compound	space group	functional	formation energy per atom [eV atom⁻¹]	experiment
CeMoO₄Cl	Pc, no. 7	PBE+U	-2.60	-
LuNi	Pnma, no. 62	RPBE	-0.48	formation enthalpy -94.59 kJ/mol (powder, high-temperature direct synthesis calorimetry)
C15 ZrMo₂	-	r²SCAN-L	-0.14	formation enthalpy -0.06011 eV/atom (powder, high-temperature direct synthesis calorimetry)
LBO (lithium triborate)	-	vdW-DF2	-2.64	formation enthalpy -1113.7 kcal/mol for Li2B6O10, or -2.683 eV/atom (polycrystal, 298 K, solution calorimetry)